DFT results

formula & space group & case & theory & remark & result & measured \\
\hline
HfTi$_{2}$VO$_{8}$ & Pmmm & -1% uniaxial strain along [001] & DFT (PBE) & - & spin polarisation near the Fermi level 92.09 %; largest spin moment on one atom 1.008 μB; energy relative to the unstrained cell 1.319 meV/atom; uniaxial stress, positive in tension -3.826 GPa & - \\
Sc$_{2}$MnS$_{4}$Cl$_{2}$ & I4/mmm & +0.75% shear strain between [110] and [001] & r2SCAN+rVV10 & doubtful: the average over energy may be far from the value at the Fermi level itself, and can even change the other way & spin polarisation near the Fermi level 98.45 % & - \\
AgCuCoSn & F$\bar{4}$3m & at 10 GPa & DFT (PBEsol) & doubtful & spin polarisation near the Fermi level -21.07 %; largest spin moment on one atom 0.395 μB & - \\
TiYAl$_{2}$O$_{6}$ & P$\bar{3}$m1 & - & DFT (PBE) & - & spin polarisation near the Fermi level 100 %; largest spin moment on one atom 0.867 μB & - \\
tetragonal O$_{6}$RuSnSr$_{2}$ & P4/mmm & - & DFT (PBEsol) & not the ground state; doubtful & spin polarisation near the Fermi level 2.39 % & - \\
Fe$_{3}$Ni$_{2}$ & Fmmm & +1% biaxial strain in the (001) plane & DFT (PBEsol) & doubtful & spin polarisation near the Fermi level -17.95 % & - \\
K2NiF4-type Ba$_{2}$RuO$_{4}$ & - & - & DFT (PBE) & doubtful & spin polarisation near the Fermi level -5.29 % & - \\
VSe2 & - & sheet, +0.8% biaxial strain in its plane & DFT (PBEsol) & not the ground state & spin polarisation near the Fermi level -10.25 %; energy relative to the unstrained cell 1.261 meV/atom; mean in-plane stress, positive in tension 0.750 N/m & - \\
CaCo4O8 & R-3m & +2% uniaxial strain along [0001], other dimensions held & DFT (PBEsol) & doubtful: the average over energy may be far from the value at the Fermi level itself, and can even change the other way & spin polarisation near the Fermi level -62.49 % & - \\
hexagonal close-packed nickel & - & - & DFT-LDA & - & spin polarisation near the Fermi level -83.06 %; largest spin moment on one atom 0.626 μB & Ni (Fm-3m): ordered moment 0.6 μB (for Ni, reduced to saturation at 0 K) \\
IrCo$_{5}$ & Amm2 & at 3 GPa & DFT (PBE) & - & spin polarisation near the Fermi level -24.78 %; largest spin moment on one atom 1.755 μB & - \\
Mn$_{3}$Co$_{3}$GaPb & P4mm & - & DFT (PBEsol) & doubtful & spin polarisation near the Fermi level -36.61 % & - \\
HfNb$_{2}$VO$_{8}$ & Cmmm & +0.8% uniaxial strain along [001] & DFT (PBEsol) & - & spin polarisation near the Fermi level 63.63 %; largest spin moment on one atom 1.470 μB; energy relative to the unstrained cell 0.605 meV/atom; uniaxial stress, positive in tension 2.143 GPa & - \\
RuCo & R-3m & - & WC & not the ground state; doubtful & spin polarisation near the Fermi level 5.01 %; largest spin moment on one atom 0.517 μB & - \\
iron carbide & Pnma & -1.5% biaxial strain in the (100) plane & DFT (PBEsol) & - & spin polarisation near the Fermi level -7.54 %; largest spin moment on one atom 1.785 μB & - \\
Y$_{2}$RuMnO$_{6}$ & Fm$\bar{3}$m & - & DFT (PBE) & - & spin polarisation near the Fermi level -26.27 %; largest spin moment on one atom 2.712 μB & - \\